crystal & symmetry & system & experiment & functional & remark & result \\
\hline
Y₂GeSiO₇ & C2/m, no. 12 & C2/m order with 100% unlike pairs & - & DFT (PBEsol) & - & density 4.372 g/cm³; mean distance to the nearest neighbour 1.788 Å; lattice constant a 10.68 Å; lattice constant b 9.045 Å; lattice constant c 6.919 Å; β of the conventional cell 117.4 ° \\
GeAsSe & - & sheet, +2% uniaxial strain in its plane, at right angles to a shortest lattice vector & - & DFT (PBE) & without LO-TO splitting & highest zone-center phonon 312 cm-1 \\
stannic iodide (SnI₄) & P-43m, no. 215 & - & SnI4 (Pa-3): optical gap 2.6 eV (film, UV-vis absorption) & GW (G0W0@PBE) & - & calculated smallest direct gap 2.532 eV \\
Mn₂Fe₃PtNi₄ & P4mm, no. 99 & - & - & DFT (PBE) & - & volume 12.3 Å³/atom \\